Computed values

Y5Ni2Te in Fmmm, I on the Te site, 1 in 4 | LDA | DOS near EF (about ±0.4 eV) 1.045 states/eV per atom
(100)-oriented MgLaRhSi2 surface in I-4m2, 4.1 Å film | PBEsol | DOS near EF (about ±0.2 eV) 0.675 states/eV per atom
MoGe2 in P6222 | r2SCAN | volume per atom 15 Å^3/atom; vs measured: MoGe2 (Pnma): volume 15.65 Å³/atom (diffraction)
Ti2Ag in I4/mmm | HSEsol | DOS near EF (about ±0.4 eV) 0.431 states/eV per atom
LaNiCuSi2 in I-4m2 | r2SCAN | lattice parameter a 4.135 Å | c lattice constant 9.717 Å | crystallographic density Dx 6.343 g/cc | ⟨dNN⟩ 2.539 Å | min. internuclear distance 2.378 Å
Cd3Hg5Se8 in Pm, Zn substituting for Cd (site 1 of 3), 1 in 6 | LDA (remark: doubtful: it includes the strain energy of another functional's geometry) | substitution energy E_sub -0.2 eV
(100)-oriented Co3Pt4Ni surface in I4/mmm, 7.5 Å film | HSE06 | calculated E_gap 0.0 eV
Ru4Al3B2 in P4/mmm, neutral Al-on-B antisite defect, 36-atom cell | HSE06 | DOS near EF (about ±0.4 eV) 0.183 states/eV per atom
Sr2MgIr3Sb4 in P-4m2, neutral Sb vacancy (site 1 of 3), 30-atom cell | PBEsol | DOS near EF (about ±0.4 eV) 0.560 states/eV per atom
Hf4MoGe3 in I4/mcm | PET-OMAD-S (machine-learned potential) | C44 36.74 GPa | Poisson's ratio (Voigt–Reuss–Hill average) 0.317 | polycrystalline longitudinal sound velocity 4.293 km s⁻¹ | S-wave velocity of the polycrystalline material 2.224 km s⁻¹ | elastic-constant Debye temperature TD 285.6 K
L12 Pt3Ag in Pm-3m, Ca substituting for Ag, 1 in 8 | HISS | DOS near EF (about ±0.4 eV) 0.581 states/eV per atom
SnGeTe2 in Pm | sX-LDA | calculated largest eigenvalue gap in the neighborhood of the Fermi level 0.285 eV | calculated energy of the lowest unoccupied state relative to the highest occupied state 0.285 eV
(001)-oriented PdTeI surface in P42/mmc, 5.6 Å film | HSE12 | work function Φ 5.2 eV
BaMoF6 in R-3 | MACE-MPA-0 (machine-learned potential) | K0 25 GPa
(10-10)-oriented Sc4RhAu2Ag surface in R-3m, 6.8 Å film | r2SCAN | DOS near EF (about ±0.2 eV) 0.776 states/eV per atom
monoclinic MgWO4, La on the W site, 1 in 8 | r²SCAN+rVV10 | substitution energy E_sub 5.3 eV
cubic K3Bi | HSE06 | calculated largest eigenvalue gap in the neighborhood of the Fermi level 0.670 eV | calculated energy of the lowest unoccupied state relative to the highest occupied state 0.670 eV
Ba8Sr6Ir in R-3 | mBEEF | DOS near EF (about ±0.4 eV) 1.180 states/eV per atom
Pd5Zn in P-62m, (10-10) surface, 4.1 Å film | MS-B86bl | DOS near EF (about ±0.2 eV) 1.751 states/eV per atom
(11-20)-oriented Hf2ZrC2N surface in P3m1, 8.1 Å film | r2SCAN | specific surface energy 3.5 J/m2
Cs2Cd2SPo2 in C2/m, (010) surface, 7.1 Å film | BLYP | EA 2.3 eV
(100)-oriented SrMnGe surface in P4/nmm, 7.9 Å film | HSE06 | DOS near EF (about ±0.2 eV) 0.225 states/eV per atom | spin polarization near the Fermi level 44.23 % | largest local magnetic moment (spin contribution) 3.501 μ_B
(11-20)-oriented InTeS2 surface in R-3m, 3.8 Å film | PBEsol (remark: doubtful: the k-points may have missed a band edge, or a crossing of bands) | DOS near EF (about ±0.2 eV) 0.141 states/eV per atom
WSSe in Pnnm | r²SCAN+D3(BJ) | lattice parameter a 5.587 Å | length of lattice vector b 12.81 Å | c lattice constant 3.234 Å | crystallographic density Dx 8.464 g/cc | ⟨dNN⟩ 2.443 Å | average spacing between neighboring layers 6.404 Å
(100)-oriented TiTa2Ge2 surface in P4/mbm, 13.4 Å film | PET-MAD-S 1.6 (machine-learned potential) | specific surface energy 2.4 J/m2
(110)-oriented FeNi5 surface in P4/mmm, 6.9 Å film | WC | DOS near EF (about ±0.2 eV) 1.406 states/eV per atom | spin polarization near the Fermi level -76.27 % | largest local magnetic moment (spin contribution) 3.022 μ_B
Cs2Na3LiAs2 in Pm, neutral Li vacancy, 32-atom cell, from the pure elements | PET-OMat-S+D3(BJ) (machine-learned potential) | formation enthalpy 0.9 eV
Ca4Ga2N in I41/amd | PBEsol | DOS near EF (about ±0.4 eV) 0.381 states/eV per atom | G_Hill 34.01 GPa | polycrystalline Young's modulus (Hill) 82.79 GPa | C11 96.01 GPa | C12 33.59 GPa | C13 27.17 GPa
(11-20)-oriented TiZnGa surface in P63/mmc, 4.2 Å film | PET-MAD-S 1.6 (machine-learned potential) | specific surface energy 1.4 J/m2
(11-20)-oriented NiAuSnSb surface in P3m1, 8.2 Å film | optB86b-vdW | DOS near EF (about ±0.2 eV) 0.619 states/eV per atom
MgHgI2 in P63/mmc | HSE06 | lattice parameter a 4.162 Å | c lattice constant 24.58 Å
(0001)-oriented Ru4Rh3 surface in P63/m, 6.4 Å film | HSE12 | calculated E_gap 0.0 eV